With SevenNet-0+D3(BJ) (machine-learned potential), we obtain for the neutral point defect Va(Cu) in CuHfKS3 (No. 63) (36 atoms per supercell, pure elements as reference) a formation energy of 0.61 eV.

Calculations on Hf4Ni2PdPtSi4 (No. 6) with LDA yield a volume of 16.6 Å³/atom.

In experiments on PbI2 (P63mc), the optical gap is 2.58 eV (nanostructure, 3 layers, 3 nm, 4 K, exciton photoluminescence peak wavelength). Calculations on a sheet of 4H-PbI2 (P63mc) (2 layers) with HSE06@PBE yield a computed smallest direct gap of 3.150 eV.

Calculations on an ultrathin sheet of ordered Hf0.5Zr0.25Ti0.25Se2 (No. 10) (number of layers: 1) with LDA yield an electron affinity of 5.48 eV.

Calculations on the neutral point defect Va(Al) in AlPt2Ti (No. 123) (32 atoms/cell) with LDA yield a density of states within about 0.4 eV of the Fermi level of 0.660 states/eV per atom.

With r2SCAN, we obtain for ordered In3Se1.5S2.5 (No. 8) a mean distance from S to its 4 nearest neighbours of 2.651 Å and a mean distance from Se to its 4 nearest neighbours of 2.757 Å.

With PBEsol, we obtain for Fe8Pt (No. 139) (remark: without LO-TO splitting) a highest zone-center phonon frequency of 316 cm-1.

Calculations on the neutral point defect Va(In) (site 1 of 3) in ordered Sc0.4In0.6N (No. 160) (30 atoms/cell) with HSE06 yield a computed widest gap near the Fermi level of 0.958 eV, a computed gap between filled and empty levels of 0.958 eV, a net spin moment of the cell of 3 μB and a largest spin moment on one atom of 0.635 μB.

With r2SCAN, we obtain for Sb substituting for Se in a sheet of NbWS3Se (1 in 6) a lattice constant a of 3.301 Å, a lattice constant b of 5.714 Å, a height between the outermost atoms of 3.697 Å, a mean distance from the doped site to its 3 nearest neighbours of 2.848 Å and a change in area per atom of -0.739 %.

With PBEsol, we obtain for the (010) surface plane of barium disulfide (BaS2) (No. 15) (9.4 Å thick) a surface energy of 0.59 J/m2.

Calculations on Sb substituting for Si in Fe2Si (P-3m1) (1 in 12) with r2SCAN (remark: doubtful) yield a density of states within about 0.4 eV of the Fermi level of 0.429 states/eV per atom, a spin polarisation near the Fermi level of 31.00 %, a net spin moment of the cell of 25.19 μB and a largest spin moment on one atom of 2.833 μB.

Calculations on ordered AgAlS0.5Te1.5 (No. 1) with PBEsol yield a mean electron effective mass of 0.13 m_e.

Calculations on Mo5Se9Te (Cm) with rev-vdW-DF2 (remark: doubtful) yield a mean electron effective mass of 0.60 m_e.

Calculations on the point defect Hf(Pd) (site 3 of 3) in vysotskite (palladium sulfide) (No. 84) (site fraction 1/16) with PBEsol yield a computed gap between filled and empty levels of 0.000 eV.

Calculations on the SbSe4Sn2 (100) surface (No. 43) (3.5 Å thick) with r2SCAN+rVV10 (remark: doubtful: it includes the strain energy of another functional's geometry) yield a surface energy of 0.37 J/m2.

Calculations on the neutral point defect Va(Nb) in AuNb3 (No. 223) (32 atoms/cell) with r2SCAN (remark: doubtful: the average over energy may be far from the value at the Fermi level itself, and can even change the other way) yield a density of states within about 0.4 eV of the Fermi level of 1.025 states/eV per atom.

With LDA, we obtain for InO7ScSi2 (No. 74) (remark: doubtful: it includes the strain energy of another functional's geometry) an energy of mixing from In2Si2O7 and Sc2Si2O7 in the Fd-3m structure of 13.38 meV/atom.

Calculations on the Fe6Ge4Sc (0001) surface (No. 166) (6.5 Å thick) with r2SCAN (remark: not the ground state) yield a work function of 5.23 eV.

With r2SCAN, we obtain for HfNi2Cu3 (P6/mmm) a volume of 12.9 Å³/atom.

Calculations on the point defect Sc(Zr) in zirconium diboride (ZrB2) (No. 164) (site fraction 1/18) with LDA yield a density of states within about 0.4 eV of the Fermi level of 0.081 states/eV per atom.

With PBEsol, we obtain for the point defect Sb(As) in As4SSc5 (No. 87) (site fraction 1/16) a density of states within about 0.4 eV of the Fermi level of 0.247 states/eV per atom.

With r2SCAN, we obtain for the neutral point defect Va(Pd) in CuPdSc (No. 63) (36 atoms/cell) a mean outward shift of the defect site's first shell of neighbours of -0.023 Å and a largest shift of a host atom of 0.205 Å.

Calculations on ordered InBiS0.5Se0.5Te2 (No. 8) with OFR2 yield a hole mass (harmonic mean over directions) of 0.541 m_e.

Calculations on the point defect F(C) in rhombohedral nickel carbide (site fraction 1/8) with PBEsol+DMFT yield a largest lasting moment of a d shell in the paramagnet of 0.200 μB and a largest instantaneous moment of a d shell of 1.054 μB.

Calculations on Cd4LaMg2Y (No. 123) with PBEsol yield a bulk modulus of 58 GPa.

Calculations on the Ga2MnRh3 (11-20) surface (No. 164) (4.2 Å thick) with HSE06 (remark: doubtful: it includes the strain energy of another functional's geometry) yield a surface energy of 1.93 J/m2.

With PBEsol, we obtain for RhRu3 (No. 44) a volume of 13.4 Å³/atom.

With PET-OMat-S+D3(BJ) (machine-learned potential), we obtain for BiIn3S6 (No. 11) a formation energy of -0.62 eV/atom.

With r2SCAN, we obtain for Hg2La (No. 191) a density of states within about 0.2 eV of the Fermi level of 0.740 states/eV per atom and a mean Fermi velocity of 5.186 10⁵ m/s.

With r2SCAN, we obtain for ordered NbNiGe0.5Si0.5 (No. 99) a density of states within about 0.4 eV of the Fermi level of 0.677 states/eV per atom.

With PBEsol, we obtain for the CsCuF3 (101) surface (No. 127) (6.7 Å thick) a net magnetic moment of 0.00 μB/atom.

With BEEF-vdW, we obtain for Ta2W3S9Se (R3m) a density of states within about 0.4 eV of the Fermi level of 0.280 states/eV per atom.